{"formula": "MgS", "sg": "F-43m", "case": "on the r2SCAN structure", "xc": "G0W0 and the Bethe-Salpeter equation, for the lowest exciton, which may be dark or indirect", "computed optical gap [eV]": 5.27}
{"formula": "tetragonal Cs2Ag2TiS4", "sg": "P42/mcm", "case": "on the r2SCAN+rVV10 structure", "experiment": "band gap = 2.44 eV (optical absorption)", "xc": "r²SCAN+rVV10 with independent particles and HSE06's gap, where absorption reaches 1 per μm", "remark": "by direct transitions alone, 0.62 eV above the indirect gap", "computed optical gap [eV]": 3.01}
{"formula": "trigonal CaMg2Bi2", "sg": "P-3m1", "case": "on the r2SCAN+rVV10 structure", "xc": "G0W0 and the Wannier-Mott model, for the lowest exciton, which may be dark or indirect", "remark": "with the binding by the Wannier–Mott model", "computed optical gap [eV]": 1.47}
{"formula": "SrMg3SiN4", "sg": "I41/a", "case": "on the r2SCAN structure", "experiment": "optical gap = 3.9 eV (tetragonal, UCr4C4-type)", "xc": "r²SCAN with independent particles and HSE06's gap, where absorption reaches 1 per μm", "remark": "by direct transitions alone, 0.54 eV above the indirect gap", "computed optical gap [eV]": 4.30}
{"formula": "cubic GaMo4S8", "sg": "F-43m", "case": "on the r2SCAN structure", "xc": "r²SCAN with independent particles and HSE06's gap, where absorption reaches 1 per μm", "computed optical gap [eV]": 0.87}
{"formula": "monoclinic Ag2MoI4O14", "sg": "C2/c", "case": "on the r2SCAN structure", "xc": "r²SCAN with independent particles and HSE06's gap, where absorption reaches 1 per μm", "remark": "by direct transitions alone, 0.16 eV above the indirect gap", "computed optical gap [eV]": 3.36}
{"formula": "cubic ZrW2O8", "sg": "P213", "case": "on the r2SCAN structure", "experiment": "optical gap = 4.0 eV (at an unstated temperature)", "xc": "r²SCAN with independent particles and HSE06's gap, where absorption reaches 1 per μm", "remark": "by direct transitions alone, 0.07 eV above the indirect gap", "computed optical gap [eV]": 5.27}
{"formula": "sulvanite Cu3NbSe4", "case": "on the r2SCAN structure", "experiment": "band gap = 2.14 eV (powder, optical absorption)", "xc": "r²SCAN with independent particles and HSE06's gap, where absorption reaches 1 per μm", "remark": "by direct transitions alone, 0.59 eV above the indirect gap", "computed optical gap [eV]": 2.79}
{"formula": "K4Ge(P2S6)2", "sg": "C2/c", "case": "on the r2SCAN+rVV10 structure", "experiment": "K4Ge(P2S6)2 (monoclinic): band gap = 3.0 eV (single crystal)", "xc": "r²SCAN+rVV10 with independent particles and HSE06's gap, where absorption reaches 1 per μm", "remark": "by direct transitions alone, 0.14 eV above the indirect gap", "computed optical gap [eV]": 3.30}
{"formula": "tetragonal Pb4Ga4GeS12", "sg": "P-421c", "case": "on the r2SCAN structure", "experiment": "band gap = 2.35 eV (optical spectrum)", "xc": "G0W0 and the Wannier-Mott model, for the lowest exciton, which may be dark or indirect", "remark": "with the binding by the Wannier–Mott model", "computed optical gap [eV]": 3.21}
{"formula": "cubic K2Te", "sg": "Fm-3m", "case": "on the r2SCAN+rVV10 structure", "xc": "r²SCAN+rVV10 with independent particles and HSE06's gap, where absorption reaches 1 per μm", "remark": "by direct transitions alone, 0.06 eV above the indirect gap", "computed optical gap [eV]": 3.06}
{"formula": "monoclinic ZnWO4", "case": "on the r2SCAN structure", "xc": "r²SCAN with independent particles and HSE06's gap, where absorption reaches 1 per μm", "computed optical gap [eV]": 4.55}
{"formula": "monoclinic CsInTe2", "sg": "C2/c", "case": "on the r2SCAN+rVV10 structure", "experiment": "CsInTe2 (I4/mcm): band gap = 2.16 eV", "xc": "G0W0 and the Wannier-Mott model, for the lowest exciton, which may be dark or indirect", "remark": "with the binding by the Wannier–Mott model", "computed optical gap [eV]": 2.73}
{"formula": "orthorhombic Li4GeS4", "sg": "Pnma", "case": "on the r2SCAN structure", "experiment": "band gap = 4.13 eV (orthorhombic)", "xc": "r²SCAN with independent particles and HSE06's gap, where absorption reaches 1 per μm", "remark": "by direct transitions alone, 0.29 eV above the indirect gap", "computed optical gap [eV]": 3.93}
{"formula": "monoclinic SbTeI", "sg": "C2/m", "case": "on the r2SCAN+rVV10 structure", "experiment": "SbTeI (phase not stated): optical gap = 1.28 eV (in the basal plane, E perpendicular to c)", "xc": "G0W0 and the Wannier-Mott model, for the lowest exciton, which may be dark or indirect", "remark": "estimated for the indirect exciton, with the direct one at 1.77 eV, and with the binding by the Wannier–Mott model", "computed optical gap [eV]": 1.36}
{"formula": "monoclinic Ga2O3", "case": "on the r2SCAN structure", "experiment": "band gap = 4.8 eV (β, 298 K)", "xc": "r²SCAN with independent particles and HSE06's gap, where absorption reaches 1 per μm", "computed optical gap [eV]": 4.28}
{"formula": "chalcopyrite MgSiP2", "sg": "I-42d", "case": "on the r2SCAN structure", "experiment": "band gap = 2.03 eV (chalcopyrite)", "xc": "G0W0 and the Wannier-Mott model, for the lowest exciton, which may be dark or indirect", "remark": "with the binding by the Wannier–Mott model", "computed optical gap [eV]": 2.30}
{"formula": "Magnéli phase V4O7", "case": "on the r2SCAN+U structure", "experiment": "band gap = 0.15 eV", "xc": "r²SCAN+U with independent particles and HSE06's gap, where absorption reaches 1 per μm", "remark": "by direct transitions alone, 0.13 eV above the indirect gap", "computed optical gap [eV]": 1.69}
{"formula": "SmScO3", "sg": "Pnma", "case": "on the r2SCAN structure", "experiment": "SmScO3 (Pnma): band gap = 5.55 eV (film, ellipsometry)", "xc": "r²SCAN with independent particles and HSE06's gap, where absorption reaches 1 per μm", "remark": "4f levels left out", "computed optical gap [eV]": 6.32}
{"formula": "tetragonal CdMoTeO6", "sg": "P-421m", "case": "on the r2SCAN+rVV10 structure", "experiment": "band gap = 3.59 eV (tetragonal)", "xc": "r²SCAN+rVV10 with independent particles and HSE06's gap, where absorption reaches 1 per μm", "remark": "by direct transitions alone, 0.08 eV above the indirect gap", "computed optical gap [eV]": 4.41}
{"formula": "CdCl2-type NiCl2", "sg": "R-3m", "case": "on the r2SCAN+U+rVV10 structure", "experiment": "band gap = 4.7 eV", "xc": "r²SCAN+U+rVV10 with independent particles and G0W0's gap, where absorption reaches 1 per μm", "remark": "by direct transitions alone, 0.27 eV above the indirect gap", "computed optical gap [eV]": 4.64}
{"formula": "rock-salt CaTe", "sg": "Fm-3m", "case": "on the r2SCAN+rVV10 structure", "experiment": "optical gap = 4.1 eV", "xc": "r²SCAN+rVV10 with independent particles and HSE06's gap, where absorption reaches 1 per μm", "remark": "by direct transitions alone, 1.22 eV above the indirect gap", "computed optical gap [eV]": 3.51}
{"formula": "orthorhombic KY(TeO3)2", "sg": "Pnma", "case": "on the r2SCAN structure", "xc": "G0W0 and the Bethe-Salpeter equation, for the lowest exciton, which may be dark or indirect", "computed optical gap [eV]": 4.47}
{"formula": "rhombohedral TlBiS2", "sg": "R-3m", "case": "on the r2SCAN+rVV10 structure", "experiment": "band gap = 0.4 eV", "xc": "r²SCAN+rVV10 with independent particles and HSE06's gap, where absorption reaches 1 per μm", "computed optical gap [eV]": 1.17}
{"formula": "chalcopyrite ZnGeAs2", "sg": "I-42d", "case": "on the r2SCAN structure", "experiment": "band gap = 1.16 eV (thermal gap, extrapolated to 0 K, conductivity)", "xc": "r²SCAN with independent particles and HSE06's gap, where absorption reaches 1 per μm", "computed optical gap [eV]": 1.16}
{"formula": "monoclinic KZn4(BO3)3", "sg": "P2/c", "case": "on the r2SCAN structure", "xc": "r²SCAN with independent particles and HSE06's gap, where absorption reaches 1 per μm", "computed optical gap [eV]": 5.43}
{"formula": "LiBaF3", "sg": "Pm-3m", "case": "on the r2SCAN structure", "experiment": "band gap = 9.8 eV", "xc": "r²SCAN with spin-orbit coupling, by independent particles and with the shift to HSE06's gap, where absorption reaches 1 per μm", "computed optical gap [eV]": 9.57}
{"formula": "YVO4", "sg": "I41/amd", "case": "on the r2SCAN structure", "experiment": "optical gap = 4.0 eV (approximate absorption edge)", "xc": "r²SCAN with independent particles and HSE06's gap, where absorption reaches 1 per μm", "computed optical gap [eV]": 4.85}
{"formula": "tetragonal KAg2PS4", "sg": "I-42m", "case": "on the r2SCAN structure", "experiment": "optical gap = 2.92 eV (at an unstated temperature, from a Tauc plot)", "xc": "r²SCAN with independent particles and HSE06's gap, where absorption reaches 1 per μm", "remark": "by direct transitions alone, 1.16 eV above the indirect gap", "computed optical gap [eV]": 3.43}
{"formula": "rock-salt BaS", "sg": "Fm-3m", "case": "on the r2SCAN+rVV10 structure", "experiment": "band gap = 3.78 eV", "xc": "r²SCAN+rVV10 with independent particles and G0W0's gap, where absorption reaches 1 per μm", "remark": "by direct transitions alone, 0.14 eV above the indirect gap", "computed optical gap [eV]": 4.01}
{"formula": "NaInSe2", "sg": "R-3m", "case": "on the r2SCAN structure", "xc": "r²SCAN with independent particles and HSE06's gap, where absorption reaches 1 per μm", "remark": "by direct transitions alone, 0.55 eV above the indirect gap", "computed optical gap [eV]": 2.39}
{"formula": "CsGdCdSe3", "sg": "Cmcm", "case": "on the r2SCAN+rVV10 structure", "experiment": "band gap = 2.54 eV (single crystal, (001) face)", "xc": "r²SCAN+rVV10 with independent particles and HSE06's gap, where absorption reaches 1 per μm", "computed optical gap [eV]": 3.25}